DFT results

compound & symmetry & experiment & method & remark & result \\
\hline
hexagonal rubidium nickel chloride (Rb3NiCl5) & P6_3/mcm & - & r2SCAN+U & the magnetic order is undecided & largest atomic magnetic moment 1.70 Bohr magnetons; J_s 0.09 T; energy of the lowest non-ferromagnetic order relative to the ferromagnetic state 0.0 meV per magnetic atom \\
hexagonal Cr2CCl2 & P6_3/mmc & - & r2SCAN+rVV10 & the magnetic order is undecided & largest atomic magnetic moment 2.33 Bohr magnetons; J_s 0.00 T \\
orthorhombic CrMnNi2KF12 & Pmm2 & - & r2SCAN+U & - & largest atomic magnetic moment 2.58 Bohr magnetons; J_s 0.50 T; energy of the lowest non-ferromagnetic order relative to the ferromagnetic state 8 meV per magnetic atom \\
CoS2 & Pnnm & CoS2 (cubic pyrite, Pa-3): saturation moment per atom = 0.3 μB; CoS2 (pyrite, Pa-3): ordered moment = 0.9 μB (for Co, 2 K) & r²SCAN & - & largest atomic magnetic moment 1.06 Bohr magnetons; J_s 0.27 T; spin polarization ratio at the Fermi energy (absolute value) 100 %; energy of the lowest non-ferromagnetic order relative to the ferromagnetic state 41.2 meV per magnetic atom \\